Simulation summary

When LiBa2AgAs2 (P-6m2, No. 187) is calculated with mTASK, the calculated minimum vertical band gap is 1.251 eV.

We ran DFT (LDA) on WC-type ZrS (P-6m2) and found that its lowest ω_opt(Γ) (< 0 if imaginary) is 322.0 cm^-1.

When Cs2Al2P2S (C2/m, No. 12) ((001) in-plane biaxial strain of -2%) is calculated with HSE12s+SOC, the mean atomic volume is 27 Å^3/atom.

We ran PET-OMat-S (machine-learned potential) on InGa3N3As (P3m1, No. 156) and found that its heat of formation is -0.1 eV atom⁻¹.

When ZrMoSe3Te (P3m1) (+0.5% biaxial strain in the (0001) plane) is calculated with r²SCAN+rVV10, the lowest ω_opt(Γ) (< 0 if imaginary) is 19.42 cm^-1.

We ran DFT-HSE06 on CaZr2Pt3 (P4/mmm, No. 123) and found that its D(E) averaged from about 0.2 eV below to about 0.2 eV above E_F is 0.510 states/eV per atom.

We ran DFT-PBEsol on ordered Ga0.5Al0.5Sb (Pmm2, No. 25) (remark: doubtful: two programs disagree under PBEsol) and found that its static k value is 16.

When RbClF (I4/mmm, No. 139) is calculated with PET-MAD-S 1.6 (machine-learned potential), the Voigt–Reuss–Hill shear modulus is 7.08 GPa, the Hill-averaged Young's modulus is 19.29 GPa, the elastic constant C11 is 36.91 GPa, the elastic constant C12 is 19.34 GPa, the elastic constant C13 is 10.11 GPa and the elastic constant C33 is 59.58 GPa.

We ran rVV10 on ordered AlSe0.5S0.5 (P2/m, No. 10) and found that its K_0 is 33 GPa.

We ran DFT-PBEsol on ordered Ba0.25Ca0.75Te (Cmmm, No. 65) and found that its mean atomic volume is 34 Å^3/atom.

When Sc2RuSn (P4/mmm, No. 123) is calculated with RPA@r²SCAN (remark: doubtful: it includes the strain energy of another functional's geometry), the heat of formation is -0.6 eV atom⁻¹.

We ran PET-OMat-S (machine-learned potential) on MoRh3Ga2 (P4/mmm) and found that its elastic constant C44 is 110.7 GPa, its polycrystalline Poisson's ratio ν (Hill average) is 0.308, its isotropic aggregate V_P is 5.533 km s⁻¹, its transverse elastic wave velocity in the polycrystal is 2.912 km s⁻¹ and its Θ_D (elastic) is 400.1 K.

We ran PET-MAD-S 1.6 (machine-learned potential) on CaRh2ZnSi (I4mm) (at 5 GPa) and found that its mean atomic volume is 16 Å^3/atom.

We ran DFT-r2SCAN on TaTiZn4 (Pmmm, No. 47) and found that its calculated density is 9.076 g cm⁻³, its ⟨d_NN⟩ is 2.561 Å, its lattice constant a is 2.921 Å, its b-axis lattice constant is 4.211 Å, its unit cell dimension c is 7.294 Å and its average of the 14 shortest interatomic distances from the Ta site is 2.852 Å.

When CoNiAgIr (Pmm2) (-1% uniaxial strain along [010]) is calculated with vdW-DF-cx, the D(E) averaged from about 0.2 eV below to about 0.2 eV above E_F is 1.436 states/eV per atom, the ⟨v_F⟩ is 1.955 10⁵ m/s, the near-E_F spin polarization is -40.86 % and the maximum local spin moment is 1.609 Bohr magnetons.

We ran PBEsol0 on ScIn2N3 (P-3m1) (-0.75% biaxial strain in the (0001) plane) and found that its calculated band gap E_g is 2.9 eV.

We ran DFT-r2SCAN on Hf2SiO (P63/mmc, No. 194) and found that its lattice constant a is 3.029 Å, its unit cell dimension c is 14.60 Å, its calculated density is 11.49 g cm⁻³, its ⟨d_NN⟩ is 2.423 Å, its shortest Si–neighbor distance in the first coordination shell is 2.763 Å and its distance from silicon to the furthest atom in its first coordination sphere is 3.029 Å.

We ran PBEsol+D3 on Cs2TeCl4I2 (I4/mmm, No. 139) and found that its heat of formation is -1.6 eV atom⁻¹.

When Rb2AsOF5 (I4mm) is calculated with MS-PBEl, the mean atomic volume is 19 Å^3/atom.

We ran DFT-PBEsol on Mo2PtAg (Pmm2, No. 25) and found that its mean atomic volume is 15 Å^3/atom.

When Hf3SSe5 (P31m, No. 157) is calculated with DFT (LDA), the hole conductivity effective mass (directional harmonic mean) is 0.259 m₀.

We ran DFT-r2SCAN on ordered CuS0.5Te0.5 (P-4m2, No. 115) ((100) in-plane biaxial strain of +0.8%) and found that its unit cell dimension c is 5.732 Å, its calculated density is 5.727 g cm⁻³, its ⟨d_NN⟩ is 2.313 Å, its shortest S–neighbor distance in the first coordination shell is 2.233 Å, its distance from sulfur to the furthest atom in its first coordination sphere is 2.233 Å and its ε_⊥ (normal to the (100) plane) is -0.915 %.

When ordered Ga0.625Al0.375Sb0.25As0.75 (Amm2, No. 38) is calculated with DFT (LDA), the calculated band gap E_g is 0.3 eV.

When ordered Al1.5Ga0.5S1.5Se1.5 (R3, No. 146) is calculated with SevenNet-l3i5 (machine-learned potential), the K_0 is 85 GPa.

When Mo3Ag (Pm-3n, No. 223) is calculated with EAM (force field), the Voigt–Reuss–Hill shear modulus is 113.5 GPa, the Hill-averaged Young's modulus is 295.8 GPa, the elastic constant C11 is 440.2 GPa, the elastic constant C12 is 154.1 GPa, the elastic constant C44 is 97.21 GPa and the polycrystalline Poisson's ratio ν (Hill average) is 0.302.

When YNi2Zn (R-3m) is calculated with DFT-PBEsol, the (ρλ)_avg over directions is 10.81 10⁻¹⁶ Ω m², the ρλ perpendicular to the c-axis is 8.691 10⁻¹⁶ Ω m², the ρλ along the c-axis is 21.07 10⁻¹⁶ Ω m², the polycrystalline Poisson's ratio ν (Hill average) is 0.315, the isotropic aggregate V_P is 4.690 km s⁻¹ and the transverse elastic wave velocity in the polycrystal is 2.439 km s⁻¹.

We ran r²SCAN+rVV10 on Fe3Co4Ge (P4/mmm, No. 123) (at 8 GPa) and found that its mean atomic volume is 11 Å^3/atom.

When ordered Mg0.25Cd0.25Zn0.5Se (P3m1, No. 156) is calculated with PET-OMat-S+D3(BJ) (machine-learned potential), the K_0 is 54 GPa.

When CdSiF6 (R-3, No. 148) ((10-10) in-plane biaxial strain of +1%) is calculated with SevenNet-0 (machine-learned potential), the strain energy per atom is 0.540 meV atom⁻¹ and the mean biaxial stress (tension positive) is 0.623 GPa.

When Fr2CdH4 (I4/mmm, No. 139) is calculated with DFT-HSE06, the lattice constant a is 4.486 Å, the unit cell dimension c is 15.16 Å, the calculated density is 6.122 g cm⁻³, the ⟨d_NN⟩ is 2.355 Å, the shortest H–neighbor distance in the first coordination shell is 1.927 Å and the distance from hydrogen to the furthest atom in its first coordination sphere is 2.243 Å.

We ran rVV10 on V2PtS2Se4 (P3m1) and found that its heat of formation is -0.6 eV atom⁻¹.

When delafossite PdCoO2 (R-3m, No. 166) (at 10 GPa) is calculated with DFT-r2SCAN, the e-ph resistivity at 300 K (I ∥ ab) is 2.482 micro-ohm cm, the e-ph resistivity at 300 K (I ∥ c) is 1013 micro-ohm cm, the electron-phonon interaction constant lambda is 0.053 and the electronic MFP λ_e (T = 300 K) is 62.34 nm. Experimentally, PdCoO2 (delafossite, R-3m) at ambient pressure has a resistivity of 2100 μΩ cm (along c, 298 K). Experimentally, PdCoO2 (delafossite, R-3m) at ambient pressure has a resistivity of 2.6 μΩ cm (in the basal plane, 300 K, transport).